First-principles data

When CdAl₂S₄ (No. 82) (P = 4 GPa) is calculated with SevenNet-l3i5 (machine-learned potential), the volume is 21.3 Å³/atom. In experiments on CdAl2S4 (I-4) at ambient pressure, the volume is 22.82 Å³/atom (diffraction).